DFT results

Within MEAM (force field), a (101)-oriented surface of Mn8Co [I4/mmm] (12.5 Å film) is found to have a surface formation energy of 1.61 J m⁻².
Within r2SCAN+SOC, SrCu3O4 [Pm-3n] is found to have a DOS near E_F (about ±0.4 eV) of 0.411 states/eV per atom.
Within SevenNet-l3i5 (machine-learned potential), a (010)-oriented surface of CaPtSi [Pnma] (8.7 Å film) is found to have a surface formation energy of 0.79 J m⁻².
Within HSE12, S substituting for N (next to 2 Ti and 4 V) in Zr2Ti3V3N4 [Pm] (1 in 8) is found to have a DOS near E_F (about ±0.4 eV) of 0.335 states/eV per atom.
The (100) surface of AuIn6Bi2 [P2/m] (13.4 Å film) was studied in MS1, where its calculated band gap equals 0.00 eV.
A (11-20)-oriented surface of AgCu3Ni2Sn2 [R-3m] (4.3 Å film) was studied in GGA-PBEsol, where its surface formation energy equals 1.16 J m⁻².
Within r²SCAN, a neutral Mg antisite on the Sn site in MgGa2SnN4 [Pm] (32-atom cell, from the pure elements) is found to have a formation enthalpy of 1.29 eV.
Within r2SCAN+D4, CaLa2ThN4 [I4/mmm] is found to have an electron effective mass of 0.34 m_0.
An isolated sheet of Li2IrCl6 [R-3] (1 layer) was studied in PBEsol+SOC, where its calculated band gap equals 0.17 eV.
Within rMS-RPBEl, Rb2ThSnS4 [P2/m] is found to have a calculated largest gap near E_F of 1.720 eV and a calculated energy gap between occupied and unoccupied states of 1.720 eV.
In experiments on bulk BeGeN2 (Pmc21), the band gap is 4.9 eV (powder, diffuse reflectance). The (010) surface of BeGeN2 [Pna21] (8.9 Å film) was studied in HSE, where its calculated lowest direct bandgap equals 3.861 eV.
A (110)-oriented surface of RuCo4Ni3 [Pmm2] (4.1 Å film) was studied in r²SCAN (remark: doubtful), where its surface formation energy equals 2.14 J m⁻².